Calculated properties

PtS2 in P6_3mc, No. 186 by PET-OMat-S+D3(BJ) (machine-learned potential) → volume per atom 18.4 Å³/atom; vs measured: PtS2 (P-3m1): volume = 18.26 Å³/atom (diffraction)
Cd4S3Se in Cm, No. 8, (001) plane strained biaxially by -3% by HSE06@PBE → calculated band gap 1.67 eV
hexagonal BN, -2% axial strain in the [11-20] direction by DFT (LDA) (remark: doubtful) → harmonic mean of the directional hole effective masses 0.915 m0
BInNSb in P3m1, No. 156, (0001) biaxial strain, ε∥ = +2.4%, ε⊥ = 0 by PET-MAD-S 1.6 (machine-learned potential) → softest optical mode frequency at q = 0 (negative if unstable) 71.31 cm⁻¹
AlGaSe3 in C2/m, No. 12 by HSE06@PBE → calculated band gap 0.88 eV
Cl3CsTi in P6_3/mmc, No. 194 by PW91 → near-Fermi-level density of states (DOS, window half-width ≈ 0.2 eV) 0.518 states/eV per atom, degree of spin polarisation around EF 87.20 %
Ga5InTe6, isolated sheet, in-plane strain: -1.2%, biaxial by CHGNet 0.3.0+D3(BJ) (machine-learned potential) → E_strain 0.739 meV atom⁻¹, average in-plane stress (tensile positive) -0.264 N/m
NbW2 in Fmmm, No. 69, (001) plane strained biaxially by +2.4% by DFT (PBE) → near-Fermi-level density of states (DOS, window half-width ≈ 0.2 eV) 0.480 states/eV per atom, average Fermi velocity 7.299 10⁵ m/s, E_strain 21.61 meV atom⁻¹, mean in-plane stress (negative in compression) 8.360 GPa
stannite-type Ag2S4SnZn, under +3.6% shear between [110] and [001] by hybrid DFT (HSE06) → calculated band gap 1.20 eV
As4BaCd4Sr in P-3m1, No. 164, at 1 GPa by DFT (r2SCAN) → volume per atom 26.4 Å³/atom
CoFeMn2 in P4/mmm, No. 123 by DFT (PBEsol) → magnetization M 1.74 Bohr magnetons per atom
FeNO2Sr in P4/mmm, No. 123 by DFT (PBEsol) → magnetization M 0.42 Bohr magnetons per atom
4H-SiC in P63mc, started as P63mc by PET-MAD-S 1.6 (machine-learned potential) → energy relative to the Cm phase -292.6 meV atom⁻¹
WMoC in P3m1, -4.5% uniaxial strain along [1-100] by DFT (PBEsol) → calculated band gap 0.00 eV
GaInP2 in P3m1, No. 156, (0001) biaxial strain, ε∥ = +2.4%, ε⊥ = 0 by GFN1-xTB (tight binding) → softest optical mode frequency at q = 0 (negative if unstable) 58.68 cm⁻¹
wurtzite CdS in P6_3mc, No. 186, (0001) biaxial strain, ε∥ = +2.4%, ε⊥ = 0 by PBE0@PBE → calculated band gap 2.69 eV; vs measured: unstrained CdS (P63mc): band gap = 2.42 eV (bulk)
AgAsCa in P-62m, No. 189, (0001) plane strained biaxially by +0.8% by DFT (PBE) → E_strain 0.932 meV atom⁻¹, mean in-plane stress (negative in compression) 0.887 GPa
S2Se2SnTi in Cm, No. 8, -1.2% axial strain in the [100] direction by DFT (PBE) → E_strain 0.573 meV atom⁻¹, uniaxial stress σ (positive in tension) -0.565 GPa
FeIn2MnO6 in P-6m2, No. 187 by DFT (PBE) → formation energy per atom -1.50 eV/atom
ClHLi2 in P4/mbm, No. 127 by DFT (PBEsol) → CBM effective mass 0.46 m0
MnTe in P63/mmc, +2% biaxial strain in the (0001) plane, other dimensions held by DFT (r2SCAN) → magnetization M 0.00 Bohr magnetons per atom
MnO3Sr in I4/mcm, No. 140 by hybrid DFT (HSE06) → calculated smallest valence-to-conduction band gap at the same k-point 1.819 eV, largest local magnetic moment (spin contribution) 2.821 μB; vs measured: MnO3Sr (4H hexagonal perovskite, P63/mmc): band gap = 2.5 eV (film, UV-Vis transmission); MnO3Sr (cubic perovskite, Pm-3m): ordered moment = 2.6 μB (for Mn)
NW in P6_3mc, No. 186, (0001) plane strained biaxially by +1% by DFT (PBEsol) → near-Fermi-level density of states (DOS, window half-width ≈ 0.2 eV) 0.707 states/eV per atom, average Fermi velocity 3.814 10⁵ m/s, E_strain 3.157 meV atom⁻¹, mean in-plane stress (negative in compression) 4.370 GPa
WTa3N4 in P-3m1 by PET-OMAD-S (machine-learned potential) (remark: without LO-TO splitting) → top zone-centre optical mode 600 cm⁻¹
alpha-Al by LAK → elastic constant C44 52.57 GPa; vs measured: C44 = 28.5 GPa (cubic, single crystal, 298 K)
La2O6SnTi in R-3, No. 148 by MACE-MPA-0 (machine-learned potential) → volume per atom 14.8 Å³/atom
Ga6WZr in C2/m, No. 12 by optB88-vdW → near-Fermi-level density of states (DOS, window half-width ≈ 0.2 eV) 0.359 states/eV per atom
cubic BaZrO3 in Pm-3m, started as P4mm by GW (G0W0@PBE) → calculated smallest valence-to-conduction band gap at the same k-point 4.852 eV; vs measured: smallest direct gap = 5.3 eV (cubic perovskite, Gamma-Gamma)
antiperovskite AlLa3N in Pm-3m, No. 221 by DFT (r2SCAN) (remark: doubtful: it includes the strain energy of another functional's geometry) → formation energy per atom -0.91 eV/atom
Ba8As4OH2 in I4/mmm by DFT (r2SCAN) → volume per atom 31.0 Å³/atom
hcp Cu in P6_3/mmc, No. 194, (0001) plane strained biaxially by +2% by DFT (PBEsol) → near-Fermi-level density of states (DOS, window half-width ≈ 0.2 eV) 0.323 states/eV per atom, average Fermi velocity 9.921 10⁵ m/s, mean in-plane stress (negative in compression) 5.421 GPa
BiLi2NbO6 in R-3, No. 148, (11-20) plane strained biaxially by -1% by DFT (PBEsol) → E_strain 1.863 meV atom⁻¹, mean in-plane stress (negative in compression) -2.690 GPa